{"compound": "YAu2Zn3", "space_group": "#191", "method": "DFT-LDA", "atomic volume [A^3/atom]": 17.0}
{"compound": "CoNi3Cu2Sn2", "space_group": "#69", "method": "MACE-MPA-0 (machine-learned potential)", "formation energy per atom [eV atom⁻¹]": -0.06}
{"compound": "HfNb2TiN2", "space_group": "#6", "method": "hybrid DFT (HSE06)", "calculated bandgap [eV]": 0.00}
{"compound": "Rb2O", "space_group": "#164", "method": "DFT (PBEsol)", "calculated bandgap [eV]": 0.21}
{"compound": "Cu2O", "space_group": "Pn-3m", "system": "-1.5% uniaxial strain along [110]", "measured": "unstrained Cu2O (Pn-3m): highest zone-centre phonon 79 meV (Γ4- (Γ15-) mode)", "method": "DFT (PBEsol)", "remark": "without LO-TO splitting", "top zone-centre optical mode [cm⁻¹]": 655}
{"compound": "MgAuCuSn", "space_group": "#216", "system": "at the lattice parameters of MgNiCuSn", "method": "PET-OMat-S (machine-learned potential)", "lowest zone-center optical phonon frequency (negative if imaginary) [cm⁻¹]": 115.2}
{"compound": "9R-ZnS", "measured": "ZnS (8-layer polytype, P63mc): volume 19.71 Å³/atom (diffraction)", "method": "r2SCAN+D3(BJ)-ATM", "atomic volume [A^3/atom]": 19.4}
{"compound": "scrutinyite (PbO2)", "measured": "volume 13.49 Å³/atom (diffraction)", "method": "DFT (PBEsol)", "atomic volume [A^3/atom]": 13.7}
{"compound": "CuAl3As2Se2", "space_group": "#115", "method": "PBEsol+U", "hole effective mass (harmonic mean over directions) [mₑ]": 0.298}
{"compound": "Si2CN4", "space_group": "#41", "system": "+2.4% [100] uniaxial strain, lateral dimensions fixed", "method": "LMBJ", "calculated bandgap [eV]": 5.90}
{"compound": "RbSrIrH6", "space_group": "#216", "method": "DFT-LDA", "polycrystalline Poisson's ratio ν (Hill average)": 0.312, "polycrystalline P-wave velocity [km/s]": 3.490, "shear sound speed (polycrystalline) [km/s]": 1.823, "Θ_D (elastic) [K]": 258.2}
{"compound": "Ga4Se5S", "space_group": "#8", "method": "DFT (PBEsol)", "remark": "doubtful", "hole effective mass (harmonic mean over directions) [mₑ]": 0.786}
{"compound": "Zn3CdAs4O14", "space_group": "#1", "method": "MACE-MPA-0 (machine-learned potential)", "frequency of the highest optical mode at Γ in the computed cell [cm⁻¹]": 887.6}
{"compound": "ScSb", "space_group": "P63/mmc", "system": "at 0.5 GPa", "method": "hybrid DFT (HSE06)", "calculated bandgap [eV]": 0.00}
{"compound": "Sc2RhPd", "space_group": "#123", "method": "DFT (PBEsol)", "C13 [GPa]": 118.9, "C33 [GPa]": 176.7, "C44 [GPa]": 54.88, "polycrystalline Poisson's ratio ν (Hill average)": 0.358, "polycrystalline P-wave velocity [km/s]": 5.125, "shear sound speed (polycrystalline) [km/s]": 2.410}
{"compound": "CaRhCoP2", "space_group": "#119", "method": "hybrid DFT (HSE06)", "atomic volume [A^3/atom]": 15.0}